- LaMgSi (Pnma): r²SCAN shear modulus 36 GPa, Young's modulus 89 GPa
- B-V2O5 (C2/c): r2SCAN+U volume 10.2 Å³/atom; vs observed: V2O5 (Pmmn): volume 12.80 Å³/atom (292 K, diffraction)
- MgSe (P63/mmc): r²SCAN binding energy of a hydrogen-like donor 42.5 meV, orbital radius of a hydrogen-like donor 13.8 Å, static permittivity that screens a point charge 12.4
- CaPtSiO5 (Pbam): r²SCAN bulk modulus 172 GPa